Computed values

## ThMn2Co3 in P6/mmm
r2SCAN results
mean atomic volume: 15 A^3/atom

## Nd4N2Cl3 in P-3m1
vdW-DF3-opt2 results
mean atomic volume: 21 A^3/atom

## Ag2HgSiTe2Se2 in Fmm2, no spin
r²SCANh results
mean atomic volume: 29 A^3/atom

## Ta2Fe3Ge in R-3m
r2SCAN results
mean atomic volume: 14 A^3/atom

## wurtzite magnesium telluride in P6_3mc
HSE06+D3 results
mean atomic volume: 32 A^3/atom
observed: volume = 32.42 Å³/atom (diffraction)

## B3 zinc oxide
r2SCAN results
mean atomic volume: 12 A^3/atom
observed: ZnO (P63mc): volume = 11.90 Å³/atom (293 K, diffraction)

## LiZrGe in P4/nmm
r²SCAN+D4 results
mean atomic volume: 17 A^3/atom

## cobalt sulfate in Cmcm
r²SCAN+U results
mean atomic volume: 11 A^3/atom
observed: CoSO4 (Pnma): volume = 11.45 Å³/atom (diffraction)

## rock-salt YTe in Fm-3m
PBEsol results
mean atomic volume: 28 A^3/atom
observed: volume = 28.30 Å³/atom (diffraction)

## Li4BaPd2 in I4/mmm
r2SCAN results
mean atomic volume: 19 A^3/atom

## Al2HfO5 in Cmcm
PBE0 results
mean atomic volume: 11 A^3/atom

## CuZn2AlS4 in I-42m
r²SCANh results
mean atomic volume: 19 A^3/atom